DFT results

Formula, Symmetry, Method, Result, measured
BiTeI, P3m1, HSE06 with spin-orbit coupling, "bandgap calculated using HSE06 with SOC 0.44 eV; VBM spin splitting (HSE06) 245 meV; CBM spin splitting (HSE06) 315 meV; linear spin-splitting coefficient at the conduction band minimum (HSE06) 3.49 eV Å; Rashba contribution to the spin texture at the conduction band edge (HSE06) 100 %; proportion of conduction band edge spin polarization along one axis, HSE06 hybrid functional 50 %", "optical gap 0.39 eV (295 K, absorption)"
wurtzite CdTe, -, HSE06 with spin-orbit coupling, bandgap calculated using HSE06 with SOC 1.31 eV; VBM spin splitting (HSE06) 0.000 meV; linear spin-splitting coefficient at the valence band maximum (HSE06) 0.00 eV Å; HSE06 Rashba fraction of the VBM spin texture 0.00 %; CBM spin splitting (HSE06) 0.000 meV; linear spin-splitting coefficient at the conduction band minimum (HSE06) 0.11 eV Å, "CdTe (P63mc): band gap 1.47 eV (film, UV-Vis absorption)"
TlTeS, P21, HSE06 with spin-orbit coupling, bandgap calculated using HSE06 with SOC 0.99 eV; VBM spin splitting (HSE06) 35 meV; linear spin-splitting coefficient at the valence band maximum (HSE06) 0.50 eV Å; HSE06 Rashba fraction of the VBM spin texture 64 %; HSE06 share of the spin texture along one axis near the VBM 92 %; overall weight of one spin axis in the VB-edge spin texture with the HSE06 hybrid functional 91 %, -
Ga4CdSb4Se, Imm2, HSE06 with spin-orbit coupling, bandgap calculated using HSE06 with SOC 0.40 eV; VBM spin splitting (HSE06) 19 meV; linear spin-splitting coefficient at the valence band maximum (HSE06) 1.64 eV Å; HSE06 Rashba fraction of the VBM spin texture 69 %; HSE06 share of the spin texture along one axis near the VBM 96 %; overall weight of one spin axis in the VB-edge spin texture with the HSE06 hybrid functional 91 %, -